Task: estimate the r2SCAN result for AcVO$_{3}$ (Pm-3m).
Answer: maximum local moment m$_{max}$ 1.37 μB, net magnetization 0.00 T, spin polarization ratio at the Fermi energy (absolute value) 0.00 % and magnetic energy difference ΔE = E$_{other}$ − E$_{FM}$ (lowest-energy other order) -85 meV per magnetic atom

Experiment gives ZrFe6Ge6 (P6/mmm) an ordered moment of 1.96 μB (for Fe, 2 K, powder neutron diffraction).
Task: estimate the r2SCAN result for ZrFe6Ge6 (P6/mmm).
Answer: maximum local moment m$_{max}$ 2.54 μB, net magnetization 0.00 T, spin polarization ratio at the Fermi energy (absolute value) 0.00 % and magnetic energy difference ΔE = E$_{other}$ − E$_{FM}$ (lowest-energy other order) -33 meV per magnetic atom

Task: estimate the r2SCAN result for Y$_{2}$CuAl$_{3}$ (Cm).
Answer: maximum local moment m$_{max}$ 0.10 μB, net magnetization 0.05 T, spin polarization ratio at the Fermi energy (absolute value) 35 % and magnetic energy difference ΔE = E$_{other}$ − E$_{FM}$ (lowest-energy other order) 6 meV per magnetic atom

Task: estimate the r2SCAN result for Co$_{4}$GeB (Pnma) (remark: the magnetic order is undecided).
Answer: maximum local moment m$_{max}$ 1.46 μB, net magnetization 0.00 T, spin polarization ratio at the Fermi energy (absolute value) 0.00 % and magnetic energy difference ΔE = E$_{other}$ − E$_{FM}$ (lowest-energy other order) -2 meV per magnetic atom